First-principles data

r²SCAN gives Ni3InSn2 [P6/mmm] (-1.5% biaxial strain in the (0001) plane) (remark: without LO-TO splitting) a highest Γ-point phonon frequency of 266 cm⁻¹.

HSE gives CuSr2O2F2 [I4/mmm] a ΔHf of -2.65 eV/atom.

r²SCAN+D3(BJ)-ATM gives CdAu3Sc4 [R-3m] (at 3 GPa) a calculated band gap Eg of 0.00 eV.

PET-OMAD-S (machine-learned potential) predicts that Sr2AuO2Br [R-3m] (remark: without LO-TO splitting) has a highest Γ-point phonon frequency of 581 cm⁻¹.

GFN1-xTB (tight binding) gives Ru7Ag [P4/mmm] (on the lattice of AgCu7) a lowest optical-branch frequency at the BZ center (negative for an imaginary mode) of 61.23 cm⁻¹.

HSE predicts that TaFeBa2O6 [Fm-3m] (remark: not the ground state) has an atomic volume of 13.3 Å³ per atom.

PBEsol+DMFT predicts that CoNb2 [I4/mcm] has a long-time d-shell moment in the paramagnet (maximum over sites) of 0.105 μB, a largest instantaneous d-shell moment m_inst of 1.746 μB and a quasiparticle mass renormalization of 1.171.

r²SCAN predicts that Al5P2As3 [I-4m2] (+2% biaxial strain in the (110) plane, other dimensions held) has a strain energy of 9.683 meV atom⁻¹ and an average of the two in-plane principal stresses (tension taken as positive) of 3.397 GPa.

HSE predicts that Pb2Sn4SiC [I-4] has an atomic volume of 28.1 Å³ per atom.

r²SCAN+rVV10 predicts that beta-Mo2ZrO8 (-0.75% uniaxial strain along [001]) has an atomic volume of 12.8 Å³ per atom. Experiment gives unstrained Mo2ZrO8 (C2/c) a volume of 13.00 Å³/atom (diffraction).

GGA-PBEsol predicts that defect stannite ZnGa2Se4 [I-42m] (on the lattice of ZnAl2Se4) has a calculated Eg (direct) of 1.062 eV. Experimentally, unstrained ZnGa2Se4 (defective stannite, I-42m) has a band gap of 2.44 eV (single crystal, 0 K, temperature-dependent optical absorption).

r²SCAN+rVV10 gives ZrV2S4Se2 [P-3m1] (-1.5% biaxial strain in the (0001) plane) a net magnetic moment μ of 0.23 μB/atom.

HSE gives PdMgSrGe2 [F222] an atomic volume of 20.9 Å³ per atom.

r²SCAN gives antiperovskite ZnNi3C (remark: without LO-TO splitting) a highest Γ-point phonon frequency of 598 cm⁻¹.

GGA-PBEsol gives SnIn2CdO6 [R3] (-1.5% uniaxial strain along [1-100]) a lowest optical-branch frequency at the BZ center (negative for an imaginary mode) of 101.5 cm⁻¹.

GGA-PBEsol predicts that Bi2CaO6 [P-31m] (remark: doubtful) has a reciprocal of the direction-averaged inverse hole effective mass of 3.534 m_e.

HSE gives Pd4Si [Cmmm] a ΔHf of -0.62 eV/atom.

r²SCAN+SOC gives GeS2 [Fdd2] a calculated Eg (direct) of 2.885 eV.

GGA-PBEsol gives MoY2O6 [I-42m] a lowest optical-branch frequency at the BZ center (negative for an imaginary mode) of 71.93 cm⁻¹, an ε∞ (isotropic average) of 4.163, a zero-frequency electronic refractive index (directional average) of 2.040 and a Δn (ne − no) of -0.028.

r²SCAN predicts that ScPd2Ga2 [P-3m1] has an atomic volume of 17.5 Å³ per atom.

TM predicts that orthorhombic Cu2GeSe3 (+0.5% biaxial strain in the (010) plane) has an average DOS within approximately ±0.2 eV of the Fermi level of 0.146 states/eV per atom.

HSE03 gives LaBiScAlO6 [R3] a calculated Eg (direct) of 3.861 eV and a reciprocal of the direction-averaged inverse hole effective mass of 2.022 m_e.

HISS gives RbSeO4 [P-1] an atomic volume of 19.6 Å³ per atom.

HISS gives WGeSi [I4mm] an average DOS within approximately ±0.2 eV of the Fermi level of 0.051 states/eV per atom, a shear modulus (VRH average) of 207.5 GPa, an E_VRH of 480.2 GPa, a VRH Poisson's ratio of 0.157, a longitudinal wave speed cL in a polycrystal of 6.719 km/s and a shear sound speed (polycrystalline) of 4.285 km/s.

GGA-PBEsol gives SrGeP2O8 [C2/m] (remark: without LO-TO splitting) a highest Γ-point phonon frequency of 1167 cm⁻¹.

r²SCAN predicts that wurtz-stannite Cu2MgSiSe4 has a lowest optical-branch frequency at the BZ center (negative for an imaginary mode) of 45.36 cm⁻¹, an ε∞ (isotropic average) of 7.041 and a zero-frequency electronic refractive index (directional average) of 2.654.

GGA-PBEsol predicts that Pd4Mo [I4/m] (+1% biaxial strain in the (001) plane) has a lowest optical-branch frequency at the BZ center (negative for an imaginary mode) of 146.9 cm⁻¹.

SevenNet-0 (machine-learned potential) gives ordered Cd0.8Zn0.2S [I-4m2] a lowest optical-branch frequency at the BZ center (negative for an imaginary mode) of 41.46 cm⁻¹.

HSE gives SnTiO4 [I41md] a calculated Eg (direct) of 3.434 eV.

PET-OMAD-S (machine-learned potential) predicts that half-Heusler HfPtGe [F-43m] (+0.8% biaxial strain in the (111) plane) has an atomic volume of 19.1 Å³ per atom.

r²SCAN+D3(BJ) gives AuAgSr2AsPO8 [Amm2] a reciprocal of the direction-averaged inverse hole effective mass of 1.670 m_e, a highest Gamma-point phonon wavenumber of the calculated cell of 1001 cm⁻¹ and a mixing enthalpy with respect to Amm2 Sr2Ag2AsPO8 and Amm2 Sr2Au2AsPO8 of 6.812 meV atom⁻¹.

r²SCAN gives PbHf2 [Cmcm] a crystallographic density Dx of 13.96 g/cm3, a mean NN distance of 3.065 Å, an a-axis lattice constant of 4.018 Å, a lattice parameter b of 14.36 Å, a c of 4.650 Å and a mean radius of the first coordination shell around the hafnium site of 3.225 Å.